Computed values

Calculations on a vanadium atom occupying a Mn lattice site in hexagonal MnCoGe (P6_3/mmc, hexagonal) (with 25% vanadium) with DFT-r2SCAN (remark: doubtful) yield a density of states within about 0.4 eV of the Fermi energy of 0.634 states/eV per atom, a spin polarization ratio near the Fermi energy of -23.07 %, a total magnetization of the cell of 10.07 μ_B and a largest on-site spin moment of 3.434 μ_B.

With r2SCAN-L, we obtain for monoclinic BaCa2Ag3O6 (C2/m, monoclinic) a density of states within about 0.4 eV of the Fermi energy of 0.177 states/eV per atom.

Calculations on trigonal HfZrSe2Te2 (P-3m1, trigonal) with r2SCAN+rVV10 yield a density of states within about 0.4 eV of the Fermi energy of 0.154 states/eV per atom.

Calculations on a (001) slab of orthorhombic Ir5Rh4 (Immm, orthorhombic) (22.8 Å thick) with DFT-PBEsol yield an E_vac − EF of 5.54 eV.

With DFT-r2SCAN, we obtain for K2PbW2O8 (R-3m) an electron effective mass m* of 1.59 mₑ.

Calculations on a Sn atom occupying a Si lattice site (Sn(Si)) (11-fold site) in triclinic Fe3Al2Si3 (P-1, triclinic) (with 16.7% tin) with DD-r2SCANH yield a calculated width of the largest electronic gap close to EF of 0.512 eV and a calculated energy gap between occupied and unoccupied states of 0.512 eV. As measured, undoped Fe3Al2Si3 (P-1) has a band gap of 0.18 eV (polycrystal, Arrhenius plot of resistivity).

Calculations on BaIrAs2 (Cmcm) with PET-OMAD-S (machine-learned potential) yield a modulus of rigidity (Hill average) of 29.70 GPa, a Hill Young's modulus EH of 80.06 GPa, a νH of 0.348, a polycrystalline longitudinal sound velocity of 3.767 km s⁻¹, a polycrystalline shear wave velocity of 1.821 km s⁻¹ and an elastic-constant Debye temperature TD of 216.7 K.

Calculations on a (100) film of CaZn2GaAl (~10 Å thick ({100} of the parent tetragonal lattice), outermost Al replaced by Cd) with HSEsol yield an E_vac − EF of 3.94 eV.

With DFT-HSE06, we obtain for a (11-20) slab of hexagonal BaCaNi4Ge2 (P-6m2, hexagonal) (10.2 Å thick) an E_vac − EF of 3.19 eV.

Calculations on a Na atom occupying a Li lattice site (Na(Li)) (site 2 of 2) in tetragonal Li6CoO4 (P4_2/nmc, tetragonal) (1 out of 24) with DFT-HSE06 yield a cell length a of 6.536 Å, a length of lattice vector c of 4.653 Å, an average nearest-neighbor distance at the 4-coordinate dopant site of 2.219 Å and a ΔV/V (per-atom volumes) of 2.038 %.

Calculations on orthorhombic Hf2TiMoN2 (Amm2, orthorhombic) with optB88-vdW yield a density of states within about 0.4 eV of the Fermi energy of 0.550 states/eV per atom.

Calculations on tetragonal CaGa2Ge (P4/mmm, tetragonal) with OFR2 yield a density of states within about 0.4 eV of the Fermi energy of 0.417 states/eV per atom.

Calculations on an As atom occupying a S lattice site (As(S)) (next to 3 Mg and 3 Pb) in monoclinic Mg2Pb3S3Se2 (C2/m, monoclinic) (1 out of 9) with PET-OMAD-S (machine-learned potential) yield a substitution energy E_sub of 1.81 eV.

Calculations on triclinic RbNbI2Cl4 (P-1, triclinic) with PET-OMAD-S (machine-learned potential) yield an elastic-constant Debye temperature TD of 100.0 K.

Calculations on a (001) slab of monoclinic GaVO4 (C2/m, monoclinic) (18.6 Å thick) with DFT-r2SCAN yield an E_surf of 0.44 J/m².

With DFT (LDA), we obtain for the neutral O interstitial (O(i)) in hexagonal Ti6TaAlC4 (P-6m2, hexagonal) (simulation box of 48 atoms) a density of states within about 0.4 eV of the Fermi energy of 0.442 states/eV per atom.

With r2SCAN+D3(BJ), we obtain for a Se atom occupying a Te lattice site (Se(Te)) (site 5 of 5) in monoclinic Bi2Sb2STe5 (Cm, monoclinic) (1 out of 15) a cell length a of 7.390 Å, a lattice parameter b of 4.264 Å, a length of lattice vector c of 20.38 Å, an average nearest-neighbor distance at the 3-coordinate dopant site of 2.804 Å and a ΔV/V (per-atom volumes) of -0.904 %.

With DFT-r2SCAN, we obtain for trigonal TiTaNb2Co8 (P3m1, trigonal) (remark: doubtful) a cell length a of 4.780 Å and a length of lattice vector c of 7.773 Å.

Calculations on a neutral Mn interstitial (Mn(i)) in hexagonal Mg14MnBi (P-6m2, hexagonal) (simulation box of 32 atoms) with DFT-r2SCAN yield a maximum displacement of a host atom from its unrelaxed position of 0.836 Å.

With r2SCAN+rVV10, we obtain for a (010) slab of orthorhombic Cd3Zn2Se2Te3 (Imm2, orthorhombic) (8.7 Å thick) an E_surf of 0.40 J/m².

With DFT-PBEsol, we obtain for trigonal Cd6SSeTe4 (P3m1, trigonal) a calculated width of the largest electronic gap close to EF of 0.212 eV and a calculated energy gap between occupied and unoccupied states of 0.212 eV.

With DFT-HSE06, we obtain for a (110) slab of monoclinic MgMnF4 (C2/c, monoclinic) (9.2 Å thick) an E_surf of 0.55 J/m².

Calculations on trigonal PtSnMoS6 (P312, trigonal) with HSE12s yield a calculated lowest direct bandgap of 0.412 eV.

Calculations on a neutral F monovacancy (V(F)) in trigonal Na2ThF6 (P-31m, trigonal) (simulation box of 27 atoms) with PBEsol0 yield a calculated width of the largest electronic gap close to EF of 6.683 eV, a calculated energy gap between occupied and unoccupied states of 2.037 eV, a total magnetization of the cell of 1 μ_B and a largest on-site spin moment of 0.229 μ_B.

With HSE12s, we obtain for the (001) surface of SnN2 (Pa-3) (5.1 Å film) a calculated band-gap energy of 1.18 eV.

Calculations on an Ag atom occupying a Pd lattice site (Ag(Pd)) (site 3 of 3) in orthorhombic La2Pd4GaAs3 (C222, orthorhombic) (1 out of 12) with DFT-r2SCAN yield a cell length a of 6.134 Å, a lattice parameter b of 6.155 Å, a length of lattice vector c of 10.43 Å, an average nearest-neighbor distance at the 5-coordinate dopant site of 2.618 Å and a ΔV/V (per-atom volumes) of 0.879 %.

Calculations on a Fe atom occupying a Cr lattice site (Fe(Cr)) (site 2 of 5) in tetragonal Nb3Cr5N4 (P4mm, tetragonal) (1 out of 20) with DFT-r2SCAN (remark: doubtful) yield a density of states within about 0.4 eV of the Fermi energy of 0.340 states/eV per atom, a spin polarization ratio near the Fermi energy of -5.38 %, a total magnetization of the cell of 8.468 μ_B and a largest on-site spin moment of 2.528 μ_B.

Calculations on tetragonal CaZnGa3 (I4mm, tetragonal) with DFT-HSE06 (remark: doubtful: it includes the strain energy of another functional's geometry) yield a formation energy per atom of -0.38 eV/atom.

Calculations on rhombohedral InGaSSe2 (R3m, rhombohedral) with r2SCAN+rVV10 yield a hole effective mass (harmonic mean over directions) of 0.542 mₑ.

Calculations on rhombohedral CaIn2As2O7 (R32, rhombohedral) with DFT-PBEsol yield a cell length a of 5.394 Å and a length of lattice vector c of 24.97 Å.

With mBEEF, we obtain for orthorhombic Ba2SrAg (Pnma, orthorhombic) (remark: doubtful: it includes the strain energy of another functional's geometry) a formation energy per atom of -0.18 eV/atom.

Calculations on orthorhombic Sr2IrPtSn4 (Amm2, orthorhombic) with DFT-r2SCAN yield an elastic-constant Debye temperature TD of 214.2 K.